DFT results

wurtzite GaP (space group P63mc), +1.5% biaxial strain in the (0001) plane, other dimensions held
functional: GW (G0W0 from PBEsol)
calculated band gap: 1.7 eV
experiment: GaP (P63mc): band gap = 2.19 eV (nanostructure, film, 10 K, photoluminescence excitation)